crystal & space group & functional & result & experiment \\
\hline
monoclinic U₂AsP & C2/c & r2SCAN+rVV10 & magnetic moment per atom 0.00 μ_B/atom & - \\
orthorhombic YNiTl & Pnma & r²SCAN & cell volume per atom 20.6 Å^3/atom & - \\
lithium niobate-type magnesium metagermanate & - & r²SCAN & compression modulus 205 GPa & bulk modulus = 213 GPa (powder, X-ray diffraction in a diamond-anvil cell to 10 GPa) \\
ClF5 & Pnma & r²SCAN & E_f -0.67 eV/atom & - \\
triclinic magnesium silver antimonide & P1̄ & r²SCAN & magnetic moment per atom 0.00 μ_B/atom & - \\
rhombohedral Gd₂Pt₁₅Cd₃ & R3̄m & r²SCAN & compression modulus 196 GPa & - \\
monoclinic Mo₄SbAs₃ & Pm & r²SCAN & G 77 GPa; elastic modulus (E) 201 GPa & - \\
orthorhombic As₂SeS₂ & Pmn2₁ & r2SCAN+rVV10 & theoretical density 3.73 g/cc; energy above the convex hull of competing phases 65 meV/atom; cohesion energy 3.10 eV/atom & - \\